{"compound": "In2Ga2AsSb3", "space_group": "Pmm2", "system": "+2% biaxial strain in the (100) plane", "method": "SG4", "E_strain [meV per atom]": 6.744, "average of the two in-plane principal stresses (tension taken as positive) [GPa]": 1.877}
{"compound": "ramsdellite-type TiO₂", "system": "biaxial ε∥ = +1.2%, (100) plane", "method": "PBEsol", "wavenumber of the lowest-lying optical phonon at the Brillouin zone centre (negative if imaginary) [1/cm]": 50.34, "one-third of the trace of the high-frequency dielectric tensor": 6.304, "long-wavelength refractive index n∞ averaged over polarisation directions": 2.511, "lab value": "unstrained TiO2 (phase not stated): refractive index = 2.584 (single crystal); unstrained TiO2 (rutile, P42/mnm): electronic permittivity = 7.37 (weighted mean over directions)"}
{"compound": "Ba₃Sc₂ZrS₇O₂", "space_group": "No. 12", "method": "MS-PBEl", "electronic DOS in a window of about ±0.4 eV centered on the Fermi energy [states/eV per atom]": 0.478}
{"compound": "PtTe₂", "space_group": "No. 139", "method": "SCAN+rVV10", "electronic DOS in a window of about ±0.2 eV centered on the Fermi energy [states/eV per atom]": 0.632}
{"compound": "GaTeH", "space_group": "No. 2", "method": "LDA", "wavenumber of the lowest-lying optical phonon at the Brillouin zone centre (negative if imaginary) [1/cm]": 46.35}
{"compound": "TaZnGaSi", "space_group": "I-4m2", "method": "r2SCAN", "atomic volume [A^3/atom]": 14.9}
{"compound": "MoNiAl2", "space_group": "Fm-3m", "system": "+2% biaxial strain in the (001) plane", "method": "AM05", "remark": "without LO-TO splitting", "highest-frequency Γ mode without LO–TO splitting [1/cm]": 330}
{"compound": "Ti₄ZnInO₂", "space_group": "No. 187", "method": "optB88-vdW", "calculated band-gap energy [eV]": 0.00}
{"compound": "VF₅", "space_group": "No. 85", "method": "r2SCAN+D3(BJ)", "remark": "doubtful: two programs disagree under rVV10", "atomic volume [A^3/atom]": 13.4, "lab value": "VF5 (Pnma): volume = 14.16 Å³/atom (diffraction)"}
{"compound": "Zr3Ti6CN2", "space_group": "C2/m", "system": "+2.4% biaxial strain in the (001) plane", "method": "TM", "calculated band-gap energy [eV]": 0.00}
{"compound": "ZrNiCuSi₂", "space_group": "No. 119", "system": "+1.2% uniaxial deformation along [100]", "method": "PBEsol", "calculated band-gap energy [eV]": 0.00}
{"compound": "In3GaPSb3", "space_group": "Amm2", "method": "PBEsol", "atomic volume [A^3/atom]": 30.7}
{"compound": "Ti₄GaSn", "space_group": "No. 187", "system": "biaxial ε∥ = -4.5%, (112̄0) plane", "method": "HSE12s", "wavenumber of the lowest-lying optical phonon at the Brillouin zone centre (negative if imaginary) [1/cm]": 110.4}
{"compound": "Cu₃TaS₂Te₂", "space_group": "No. 35", "system": "under 4 GPa", "method": "HSE06", "calculated direct band gap [eV]": 2.229}
{"compound": "gamma-CuI", "space_group": "No. 216", "system": "under 2 GPa", "method": "PET-OMAD-S (machine-learned potential)", "bulk modulus [GPa]": 58, "lab value": "CuI (F-43m): bulk modulus = 36.6 GPa (powder, high-pressure neutron diffraction)"}
{"compound": "B₃As₂Sb", "space_group": "No. 44", "system": "(010) plane strained biaxially by +2.4%, remaining dimensions unchanged", "method": "PBEsol", "remark": "doubtful", "one-third of the trace of the high-frequency dielectric tensor": 10.89, "long-wavelength refractive index n∞ averaged over polarisation directions": 3.299}
{"compound": "AgNaSn₂I₆", "space_group": "No. 146", "method": "r2SCAN", "wavenumber of the lowest-lying optical phonon at the Brillouin zone centre (negative if imaginary) [1/cm]": 27.76}
{"compound": "CaGeTeSe", "space_group": "No. 10", "method": "r2SCAN", "orientationally averaged effective hole mass (harmonic average) [mₑ]": 0.479, "highest Gamma-point phonon wavenumber of the calculated cell [1/cm]": 231.7}
{"compound": "PdAuIn₂", "space_group": "No. 225", "system": "at the lattice parameters of PdNiIn₂", "method": "BEEF-vdW", "electronic DOS in a window of about ±0.2 eV centered on the Fermi energy [states/eV per atom]": 0.222, "mean carrier speed at the Fermi energy [10⁵ m/s]": 12.25}
{"compound": "InSnSb", "space_group": "No. 186", "system": "+1.2% uniaxial deformation along [0001]", "method": "PBEsol", "electronic DOS in a window of about ±0.2 eV centered on the Fermi energy [states/eV per atom]": 0.437, "E_strain [meV per atom]": 0.471, "applied uniaxial stress (σ > 0 for tension) [GPa]": 0.468}
{"compound": "WMoVC3", "space_group": "P-6", "method": "r2SCAN", "calculated band-gap energy [eV]": 0.00}
{"compound": "ordered Cd₀.₂Zn₀.₈S₀.₄Te₀.₆", "space_group": "No. 160", "method": "PBEsol", "θD from the mean sound velocity [K]": 237.0}
{"compound": "VTa₃Nb₂C₃", "space_group": "No. 156", "method": "PET-OMat-S (machine-learned potential)", "bulk modulus [GPa]": 224}
{"compound": "BaSrCdMoO₆", "space_group": "No. 216", "method": "HSE06", "remark": "doubtful", "orientationally averaged effective hole mass (harmonic average) [mₑ]": 0.657}
{"compound": "Ta₂W₂Re", "space_group": "No. 107", "method": "r2SCAN+SOC", "atomic volume [A^3/atom]": 16.4}
{"compound": "TaGeP", "space_group": "No. 129", "method": "r2SCAN", "atomic volume [A^3/atom]": 15.9}
{"compound": "TiSiO₄", "space_group": "No. 82", "method": "HSE06", "calculated band-gap energy [eV]": 5.91}
{"compound": "Hg3BeSe2Te2", "space_group": "Pmm2", "method": "SOGGA", "atomic volume [A^3/atom]": 27.8}
{"compound": "VGe2", "space_group": "I4/mmm", "method": "PET-MAD-S 1.6 (machine-learned potential)", "wavenumber of the lowest-lying optical phonon at the Brillouin zone centre (negative if imaginary) [1/cm]": 173.9}
{"compound": "TlNaTeBr₄Cl₂", "space_group": "No. 5", "system": "at the lattice parameters of KNaTeBr₄Cl₂", "method": "r2SCAN", "wavenumber of the lowest-lying optical phonon at the Brillouin zone centre (negative if imaginary) [1/cm]": 11.53}
{"compound": "fcc Ir", "space_group": "No. 225", "system": "biaxial ε∥ = +0.8%, (111) plane", "method": "GFN1-xTB (tight binding)", "atomic volume [A^3/atom]": 15.4, "lab value": "unstrained Ir (Fm-3m): volume = 14.15 Å³/atom (diffraction)"}
{"compound": "RbIn₄I₅", "space_group": "No. 87", "system": "(001) plane strained biaxially by +2.25%, remaining dimensions unchanged", "method": "PET-OMAD-S (machine-learned potential)", "remark": "without LO-TO splitting", "highest-frequency Γ mode without LO–TO splitting [1/cm]": 114}